Calculated properties

Measurements on Ni2Si (P63/mmc) find a volume of 10.51 Å³/atom (diffraction). DFT-PBEsol gives hexagonal Ni2Si a mean atomic volume of 11 Å³/atom. DFT (r2SCAN) gives Pd4SrP2 (space group P4_2/mnm, #136) a mean atomic volume of 17 Å³/atom. Experiment gives MgCa2BaSi2O8 (P-3) a volume of 12.38 Å³/atom (diffraction). DFT (r2SCAN) gives MgCa2BaSi2O8 (space group P-3, #147) a mean atomic volume of 12 Å³/atom. DFT (r2SCAN) gives ScPdZn (space group Pnma) a mean atomic volume of 17 Å³/atom. When CoMoB (Pnma) is measured, the volume is 10.26 Å³/atom (diffraction). DFT (r2SCAN) predicts that CoMoB (space group Pnma, #62) has a mean atomic volume of 10 Å³/atom. DFT (r2SCAN) predicts that WY3O7 (space group C222_1, #20) has a mean atomic volume of 13 Å³/atom. r2SCAN+rVV10 gives In4As3S (space group I-42m, #121) a mean atomic volume of 29 Å³/atom. Experimentally, HfPbS3 (Pnma) has a volume of 23.40 Å³/atom (diffraction). DFT (r2SCAN) gives HfPbS3 (space group Pnma, #62) a mean atomic volume of 24 Å³/atom. DFT (r2SCAN) gives TiV6Cr (space group Pm-3) a mean atomic volume of 14 Å³/atom. DFT-PBEsol predicts that Al2InPd5 (space group I4/mmm, #139) has a mean atomic volume of 15 Å³/atom. DFT (r2SCAN) gives ZnPtSr (space group Pnma, #62) a mean atomic volume of 22 Å³/atom. DFT (r2SCAN) gives Mg3SrGeN4 (space group Cm, #8) a mean atomic volume of 13 Å³/atom. DFT (r2SCAN) predicts that Hf8C3N2 (space group C2/m) has a mean atomic volume of 15 Å³/atom. DFT (r2SCAN) gives ordered HgTe0.8S0.2 (space group R3m, #160) a mean atomic volume of 33 Å³/atom. DFT (r2SCAN) predicts that Cu2Sr3Si3 (space group Amm2, #38) has a mean atomic volume of 26 Å³/atom. DFT (r2SCAN) predicts that Y3SiN2 (space group Pmma, #51) (no spin) has a mean atomic volume of 18 Å³/atom.